1. LaSc₅Zn₄ (101) surface in P4/mmm, film 9.8 angstroms in thickness: r2SCAN meta-GGA surface energy σ 1.43 J m-2
2. Pt₃In in C2/m: r2SCAN meta-GGA a-axis lattice constant 5.783 Å, b 5.783 Å, c lattice constant 8.297 Å
3. TiNbW₄N₆ in Pmm2, neutral W-site vacancy (VW) (site 1 of 2), 48-atom simulation cell, with respect to the elemental phases: AM05 (remark: doubtful: it includes the strain energy of another functional's geometry) E_form -0.96 eV
4. CuSbTe in Pnma, (110) surface, 8.2 Å film: SCAN+rVV10 electron affinity 4.35 eV
5. ordered CsI₀.₅Br₁.₅ in Cm: r2SCAN meta-GGA bulk modulus B0 9 GPa
6. CaAgAl₃ in I4mm: DFT (PBEsol) electronic density of states near the Fermi level (within about 0.4 eV) 0.361 states/eV per atom
7. orthorhombic strontium stannate (001) surface in Pnma, film 5.7 angstroms in thickness: rigid-ion Morse (force field) (remark: doubtful) surface energy σ 1.56 J m-2
8. Ta₄V₃Rh in P4/mmm, Mo-on-Ta substitution (Mo_Ta), substituted fraction x = 1/16: DFT (PBEsol) substitution energy 0.04 eV
9. Pd5Se2 in C2/c, (001) surface, 13.6 Å film: mBEEF E_vac − EF 5.06 eV
10. WCrO₄ (010) surface in Cmmm, film 13.4 angstroms in thickness: HSE03 (remark: not the ground state) magnetization M 0.58 μB per atom
11. Mg₉InSn₂ in P4/mmm, neutral Sn self-interstitial (Snᵢ), simulation box of 24 atoms: r2SCAN meta-GGA maximum change in position of a host atom 0.817 Å
12. ordered GeS₀.₂₅Se₀.₇₅ in Pc, neutral Ge-site vacancy (VGe) (site 4 of 4), 32-atom simulation cell, with respect to the elemental phases: rVV10 E_form 1.55 eV
13. MnFe2Si in Fm-3m, Cr substituting for Si, 1 in 8: r2SCAN meta-GGA (remark: doubtful) substitution energy 1.71 eV
14. ordered HfS₀.₅Se₁.₂₅Te₀.₂₅ in P3m1, neutral Se antisite on the S site (SeS) (site 2 of 2), 48-atom simulation cell, with respect to the elemental phases: MACE-MPA-0 (machine-learned potential) (remark: doubtful: it includes the strain energy of another functional's geometry) E_form 0.32 eV
15. CsZnAs (11-20) surface in P-6m2, film 4.2 angstroms in thickness: vdW-DF3-opt1 electron affinity 1.85 eV
16. CrCu3Se4 in P-43m: r²SCAN+rVV10 electronic density of states near the Fermi level (within about 0.4 eV) 0.396 states/eV per atom, spin polarization near the Fermi level 56.57 %, largest on-site spin moment 1.840 μB
17. Pt3Cu4 in C2/m: HSE12s electronic density of states near the Fermi level (within about 0.2 eV) 0.317 states/eV per atom
18. Cu₂Al₃ (11-20) surface in P-3m1, film 6.1 angstroms in thickness: r2SCAN meta-GGA (remark: doubtful) electronic density of states near the Fermi level (within about 0.2 eV) 0.239 states/eV per atom
19. RhPd₃Te₆ in R3, neutral Te-site vacancy (VTe) (site 1 of 2), 30-atom simulation cell, with respect to the elemental phases: optB88-vdW (remark: doubtful: it includes the strain energy of another functional's geometry) E_form 0.95 eV
20. hexagonal palladium monotelluride (10-10) surface, film 10.8 angstroms in thickness: DFT-LDA electronic density of states near the Fermi level (within about 0.2 eV) 0.471 states/eV per atom
21. Mg₄Pt₃ (0001) surface in R-3m, film 14.1 angstroms in thickness: GAM surface energy σ 0.70 J m-2
22. YB₆ (yttrium hexaboride) in Pm-3m, Ga-on-B substitution (GaB), substituted fraction x = 1/24: HSE06 hybrid DFT electronic density of states near the Fermi level (within about 0.4 eV) 0.111 states/eV per atom
23. ZnAl₂O₄ (zinc aluminate) in Cmcm: r2SCAN meta-GGA V/N 8.6 Å3/atom; vs experiment: ZnAl2O4 (Fd-3m): volume 9.46 Å³/atom (diffraction)
24. RhMnSe₄ in P-1: HSE06 hybrid DFT magnetization M 0.38 μB per atom
25. Sc4Au3Sn in R-3m, (10-10) surface, 6.9 Å film: MS1 electronic density of states near the Fermi level (within about 0.2 eV) 0.754 states/eV per atom
26. Sc₅Al₃ (110) surface in P4/mmm, film 4.4 angstroms in thickness: r2SCAN meta-GGA surface energy σ 1.30 J m-2
27. HfTa₂Pt₂S₁₀ in P-1: optPBE-vdW electronic density of states near the Fermi level (within about 0.4 eV) 0.296 states/eV per atom
28. RhPd5 in P4/mmm, (101) surface, 10.6 Å film: SevenNet-l3i5 (machine-learned potential) surface energy σ 1.22 J m-2
29. Ba2LaRuO6 in R-3, Pt substituting for Ru, 1 in 4: PBEsol+DMFT (remark: not the ground state) maximum PM-phase persistent d-shell moment 2.345 μB, largest equal-time local magnetic moment of any d shell 2.670 μB
30. D019 Co3Pt in P63/mmc, (0001) surface, 6.1 Å film: DFT (PBEsol) E_vac − EF 5.16 eV
31. ordered In₀.₆Ga₀.₄Te (110) surface in I4/mmm, film 12.1 angstroms in thickness: DFT-LDA electronic density of states near the Fermi level (within about 0.2 eV) 0.410 states/eV per atom
32. MgNi₂P₂ (100) surface in I4/mmm, film 7.6 angstroms in thickness: DFT (PBEsol) calculated Eg 0.00 eV